First-principles data

Task: estimate the PET-OMat-S (machine-learned potential) result for Mg2Cd3Te5 (I-4m2).
Answer: mean atomic volume 35.6 Å3/atom

Q: What does Stillinger-Weber (force field) give for Cd4Zn3S5Te2 (R3m)?
A: The mean atomic volume is 24.7 Å3/atom.

Task: estimate the LDA result for NiAs-type aluminum arsenide (#194).
Answer: mean atomic volume 17.7 Å3/atom
Measurements on AlAs (F-43m) find a volume of 22.67 Å³/atom (diffraction).

Q: What does SG4 give for monoclinic La₂YFeRu₂Si₆ (#5)?
A: The mean atomic volume is 17.9 Å3/atom.

Task: estimate the HSE06 result for rhombohedral Mg₂Zn₃Se₄Te (#160) (-3.6% strain applied along the [1-100] axis).
Answer: mean atomic volume 25.3 Å3/atom

Q: What does rev-vdW-DF2 give for tetragonal ZrWAg (#129)?
A: The mean atomic volume is 18.2 Å3/atom.

Task: estimate the vdW-DF-cx result for tetragonal NbIr (#123) ((110)-plane biaxial strain: -1.6%).
Answer: mean atomic volume 15.6 Å3/atom
Experiment gives unstrained NbIr (P4/mmm) a volume of 15.65 Å³/atom (diffraction).

Q: What does LDA give for In3AlSb2As2 (C2)?
A: The mean atomic volume is 29.0 Å3/atom.

Q: What does r2SCAN give for hexagonal V₄SnB₂Se (#187)?
A: The mean atomic volume is 13.2 Å3/atom.

Task: estimate the r2SCAN+SOC result for Ru2CuAl3 (Cmmm) (at 7.5 GPa).
Answer: mean atomic volume 12.6 Å3/atom

Task: estimate the PBEsol result for InAlN2 (P3m1) (+1.6% uniaxial strain along [1-100]).
Answer: mean atomic volume 13.0 Å3/atom

Task: estimate the HSE06 result for Mn2FeNi (Pmm2).
Answer: mean atomic volume 10.0 Å3/atom